Calculated properties

Formula, Symmetry, Theory, Result, observed
rhombohedral Rb3K3MgCl8, "R-3m, no. 166", r2SCAN+rVV10, ΔE_hull 41 meV per atom; atomisation energy per atom 3.43 eV atom⁻¹; crystallographic density Dx 2.29 g/cc, -
tetragonal Ta3Si, "I-4, no. 82", r²SCAN, average Bader volume of Ta 16.5 Å^3; average Bader volume of Si 17.8 Å^3, -
trigonal LiTl2CrCl6, "P-3m1, no. 164", r2SCAN+U+rVV10, nearest-neighbour bond length d(Cr–Cl) 2.35 Å; nearest-neighbour bond length d(Li–Cl) 2.48 Å; nearest-neighbour bond length d(Tl–Cl) 3.36 Å, -
monoclinic Sr2Sc2O5, "C2/m, no. 12", r²SCAN, K/μ 1.91; vl 5.87 km s⁻¹; transverse wave speed cT 3.26 km s⁻¹; Debye velocity 3.63 km s⁻¹; Debye temperature (ΘD) 441 K; minimum phonon thermal conductivity 1.1 W/mK, -
orthorhombic YbB4O7, "Pmn21, no. 31", HSE, computed smallest direct gap 4.94 eV; computed Eg (with SOC) 4.28 eV; computed Eg^dir (with SOC) 4.28 eV, -
orthorhombic KYP2Se6, "P212121, no. 19", HSE, computed energy gap 2.8 eV, -
orthorhombic Sr2WO5, "Cmcm, no. 63", r²SCAN, electron effective mass mn* (density of states) 3.2 m₀; effective density of states for electrons at room temperature 1.4e+20 cm^-3; energy distance from the lowest conduction band to the next 0.00 eV; effective mass of a hole (m*h) 7.5 m₀; hole density-of-states effective mass 13 m₀; effective valence band density of states (300 K) 1.1e+21 cm^-3, -
orthorhombic MoAl3, "Immm, no. 71", r²SCAN, V/N 15 Å³/atom, MoAl3 (Cm): volume 15.11 Å³/atom (diffraction)